Computed values

Formula & Space group & System & Method & Result & lab value \\
\hline
NiFe & C2/m, No. 12 & - & GGA-PBE & unit-cell parameter a 8.332 Å; unit-cell parameter b 2.518 Å; unit cell dimension c 4.393 Å; calculated density 8.383 g/cm^3; mean NN distance 2.460 Å; ∠(a, c) of the conventional cell 100.1 ° & NiFe (tetrataenite, P4/mmm): density = 8.275 g/cm³ (calculated from cell) \\
RuFeIn₂ & P4/mmm, No. 123 & 6 GPa & GGA-PBE & unit-cell parameter a 3.207 Å; unit cell dimension c 6.168 Å; calculated density 10.12 g/cm^3; mean NN distance 2.738 Å; ⟨d_NN⟩ (In site, 14-fold coordination) 2.924 Å & - \\
cubic perovskite KZnF₃ & - & - & GGA-PBEsol & unit-cell parameter a 4.058 Å; calculated density 4.012 g/cm^3; mean NN distance 2.197 Å; shortest F–neighbor distance in the first coordination shell 2.029 Å; first-shell F bond distance (max.) 2.029 Å & a = 4.055 Å, density = 4.02 g/cm³ (perovskite) \\
Li5NCl2 & R-3m & -1.5% uniaxial strain along [1-100] & r2SCAN meta-GGA & unit-cell parameter a 3.585 Å; unit cell dimension c 28.63 Å; calculated density 1.852 g/cm^3; mean NN distance 2.171 Å; shortest Cl–neighbor distance in the first coordination shell 2.494 Å; first-shell Cl bond distance (max.) 2.563 Å & - \\
FeCoPtNi & Pm & -0.75% uniaxial strain along [100] & GGA-PBEsol & unit-cell parameter a 6.942 Å; unit-cell parameter b 2.620 Å; unit cell dimension c 8.587 Å; calculated density 12.85 g/cm^3; mean NN distance 2.480 Å; shortest Co–neighbor distance in the first coordination shell 2.456 Å & - \\
Ba₂ZnAsBi & Ima2, No. 46 & +2.4% uniaxial strain parallel to [100] & GGA-PBE & unit-cell parameter a 7.096 Å; unit-cell parameter b 7.125 Å; unit cell dimension c 14.01 Å; calculated density 5.852 g/cm^3; mean NN distance 2.980 Å; shortest Bi–neighbor distance in the first coordination shell 2.922 Å & - \\
SnSe₂ & - & 2D sheet & GGA-PBEsol & unit-cell parameter a 3.803 Å; mean NN distance 2.710 Å; height difference Δz between the highest and lowest atoms 3.177 Å & - \\
Hf₂ZrTiO₈ & C222, No. 21 & +3.6% biaxial strain parallel to (001) & GGA-PBEsol & unit-cell parameter a 5.762 Å; unit-cell parameter b 10.70 Å; unit cell dimension c 5.326 Å; calculated density 6.311 g/cm^3; mean NN distance 2.012 Å; shortest Zr–neighbor distance in the first coordination shell 2.091 Å & - \\
HfZrSe₂Te₂ & Pm, No. 6 & +1% uniaxial strain parallel to [010] & PBE+D3(BJ) & unit-cell parameter a 6.351 Å; unit-cell parameter b 3.837 Å; unit cell dimension c 6.565 Å; calculated density 7.088 g/cm^3; mean NN distance 2.734 Å; shortest Zr–neighbor distance in the first coordination shell 2.677 Å & - \\
TiSnS2Se2 & P2/m & - & PBE+D3(BJ) & unit-cell parameter a 5.784 Å; unit-cell parameter b 3.558 Å; unit cell dimension c 6.396 Å; calculated density 4.904 g/cm^3; mean NN distance 2.509 Å; ∠(a, c) of the conventional cell 91.17 ° & - \\
KLiNb2O6 & R32 & - & GGA-PBEsol & unit-cell parameter a 5.477 Å; unit cell dimension c 13.75 Å; calculated density 4.574 g/cm^3; mean NN distance 2.068 Å; shortest Nb–neighbor distance in the first coordination shell 1.970 Å; first-shell Nb bond distance (max.) 1.998 Å & - \\
InAl₅N₃P₃ & P3m1, No. 156 & - & GGA-PBE & unit-cell parameter a 3.520 Å; unit cell dimension c 17.93 Å; calculated density 3.319 g/cm^3; mean NN distance 2.093 Å & - \\
Ta₂N & P3̄m1, No. 164 & -3.6% uniaxial strain parallel to [0001] & GGA-PBEsol & unit-cell parameter a 3.124 Å; unit cell dimension c 4.647 Å; calculated density 15.89 g/cm^3; mean NN distance 2.149 Å; shortest Ta–neighbor distance in the first coordination shell 2.149 Å; first-shell Ta bond distance (max.) 2.149 Å & unstrained Ta2N (Mo2C type, pseudohexagonal, P-3m1): a = 3.048, c = 4.918 Å; unstrained Ta2N (P63/mmc): density = 15.6 g/cm³ (300 K, bulk material) \\
ordered Sn₀.₅₆₂₅Si₀.₄₃₇₅ & Cm, No. 8 & +3.6% biaxial strain parallel to (001) & GGA-PBEsol & unit-cell parameter a 8.887 Å; unit-cell parameter b 8.859 Å; unit cell dimension c 11.69 Å; calculated density 4.564 g/cm^3; mean NN distance 2.597 Å; shortest Si–neighbor distance in the first coordination shell 2.439 Å & - \\
Sc₂InAlN₄ & Pmmm, No. 47 & 15 GPa & GGA-PBEsol & unit-cell parameter a 3.039 Å; unit-cell parameter b 4.363 Å; unit cell dimension c 6.150 Å; calculated density 5.860 g/cm^3; mean NN distance 2.109 Å; shortest Sc–neighbor distance in the first coordination shell 2.132 Å & - \\
CuSn₄ & Ccce, No. 68 & -1.5% biaxial strain parallel to (010) & GGA-PBE & unit-cell parameter a 6.313 Å; unit-cell parameter b 12.15 Å; unit cell dimension c 6.300 Å; calculated density 7.402 g/cm^3; mean NN distance 2.786 Å; shortest Sn–neighbor distance in the first coordination shell 2.786 Å & - \\
Cd₂Zn₆S₇Se & Cm, No. 8 & +1.5% biaxial strain parallel to (010) & GGA-PBEsol & unit-cell parameter a 26.95 Å; unit-cell parameter b 3.830 Å; unit cell dimension c 6.823 Å; calculated density 4.486 g/cm^3; mean NN distance 2.368 Å; shortest S–neighbor distance in the first coordination shell 2.325 Å & - \\
TiO2(B) & C2/m & +0.75% uniaxial strain along [010] & GGA-PBEsol & unit-cell parameter a 12.14 Å; unit-cell parameter b 3.762 Å; unit cell dimension c 6.525 Å; calculated density 3.722 g/cm^3; mean NN distance 1.855 Å; shortest Ti–neighbor distance in the first coordination shell 1.768 Å & TiO2 (C2/m): a = 12.197, b = 3.754, c = 6.535 Å (on the paper's own axes); unstrained TiO2 (TiO2(B), monoclinic, C2/m): density = 3.73 g/cm³ \\
MgHfHg₆ & P6̄m2, No. 187 & -1.5% uniaxial strain parallel to [0001] & r2SCAN meta-GGA & unit-cell parameter a 6.470 Å; unit cell dimension c 4.736 Å; calculated density 13.60 g/cm^3; mean NN distance 2.987 Å; shortest Hg–neighbor distance in the first coordination shell 2.984 Å; first-shell Hg bond distance (max.) 3.326 Å & - \\
CaMg2Bi2 & P-3m1 & -1.5% uniaxial strain along [11-20] & GGA-PBEsol & unit-cell parameter a 4.733 Å; unit cell dimension c 7.616 Å; calculated density 5.752 g/cm^3; mean NN distance 2.972 Å; shortest Bi–neighbor distance in the first coordination shell 2.902 Å; first-shell Bi bond distance (max.) 3.280 Å & unstrained CaMg2Bi2 (Al2CaSi2 type, P-3m1): density = 5.8 g/cm³ (direct density measurement); unstrained CaMg2Bi2 (CaAl2Si2 type, trigonal, P-3m1): a = 4.733, c = 7.678 Å (300 K, neutron powder diffraction) \\
Sn₃PtSe₈ & P3̄m1, No. 164 & -2% biaxial strain parallel to (0001) & rev-vdW-DF2 & unit-cell parameter a 3.770 Å; unit cell dimension c 23.72 Å; calculated density 6.726 g/cm^3; mean NN distance 2.675 Å; shortest Se–neighbor distance in the first coordination shell 2.534 Å; first-shell Se bond distance (max.) 2.727 Å & - \\
Fe₃GeS₄O & P6̄m2, No. 187 & -1.2% biaxial strain parallel to (0001) & GGA-PBE & unit-cell parameter a 6.954 Å; unit cell dimension c 3.628 Å; calculated density 4.202 g/cm^3; mean NN distance 2.253 Å; shortest S–neighbor distance in the first coordination shell 2.272 Å; first-shell S bond distance (max.) 2.462 Å & - \\
TiTaO₄ & P4̄2₁m, No. 113 & - & r2SCAN meta-GGA & unit-cell parameter a 4.710 Å; unit cell dimension c 6.139 Å; calculated density 7.139 g/cm^3; mean NN distance 1.975 Å; shortest Ti–neighbor distance in the first coordination shell 1.983 Å; first-shell Ti bond distance (max.) 2.102 Å & - \\
EuNi₉As₅ & P6₃/mmc, No. 194 & - & PBE+U & unit-cell parameter a 6.744 Å; unit cell dimension c 11.17 Å & - \\
CuInO₂ & P3m1, No. 156 & -0.75% biaxial strain parallel to (0001) & GGA-PBE & unit-cell parameter a 3.450 Å; unit cell dimension c 5.544 Å; calculated density 6.111 g/cm^3; mean NN distance 2.079 Å; shortest Cu–neighbor distance in the first coordination shell 2.022 Å; first-shell Cu bond distance (max.) 2.279 Å & - \\
Sn5O6 & P21/c & +3.6% uniaxial strain along [001] & rev-vdW-DF2 & unit-cell parameter a 13.71 Å; unit-cell parameter b 4.798 Å; unit cell dimension c 6.055 Å; calculated density 5.761 g/cm^3; mean NN distance 2.100 Å; shortest O–neighbor distance in the first coordination shell 2.094 Å & - \\
AgCuCl₂ & R3m, No. 160 & 6 GPa & GGA-PBE & unit-cell parameter a 3.571 Å; unit cell dimension c 21.64 Å; calculated density 5.051 g/cm^3; mean NN distance 2.274 Å; shortest Ag–neighbor distance in the first coordination shell 2.425 Å; first-shell Ag bond distance (max.) 2.591 Å & - \\
Hf₂ZrS₆ & C2/m, No. 12 & +3% biaxial strain parallel to (001) & PBE+D3(BJ) & unit-cell parameter a 19.32 Å; unit-cell parameter b 3.720 Å; unit cell dimension c 5.668 Å; calculated density 5.223 g/cm^3; mean NN distance 2.560 Å; shortest S–neighbor distance in the first coordination shell 2.556 Å & - \\
La₂MnCoSi₂ & P4̄m2, No. 115 & - & GGA-PBEsol & unit-cell parameter a 4.059 Å; unit cell dimension c 7.025 Å; calculated density 6.424 g/cm^3; mean NN distance 2.545 Å; shortest Si–neighbor distance in the first coordination shell 2.319 Å; first-shell Si bond distance (max.) 2.319 Å & - \\
wurtzite SiC & - & - & r2SCAN meta-GGA & unit-cell parameter a 3.074 Å; unit cell dimension c 5.047 Å; calculated density 3.223 g/cm^3; mean NN distance 1.882 Å; shortest Si–neighbor distance in the first coordination shell 1.882 Å; first-shell Si bond distance (max.) 1.897 Å & a = 3.081, c = 5.039 Å (α, wurtzite), density = 3.214 g/cm³ (2H, 293 K) \\
Rb₂Sn₂O₅ & P4/mmm, No. 123 & - & GGA-PBE & unit-cell parameter a 4.032 Å; unit cell dimension c 9.314 Å; calculated density 5.355 g/cm^3; mean NN distance 2.240 Å; shortest Sn–neighbor distance in the first coordination shell 2.026 Å; first-shell Sn bond distance (max.) 2.064 Å & - \\
Sc₃GaAlN₅ & I4mm, No. 107 & +1.5% biaxial strain parallel to (001) & r2SCAN meta-GGA & unit-cell parameter a 3.158 Å; unit cell dimension c 21.61 Å; calculated density 4.648 g/cm^3; mean NN distance 2.104 Å; shortest Al–neighbor distance in the first coordination shell 2.052 Å; first-shell Al bond distance (max.) 2.233 Å & - \\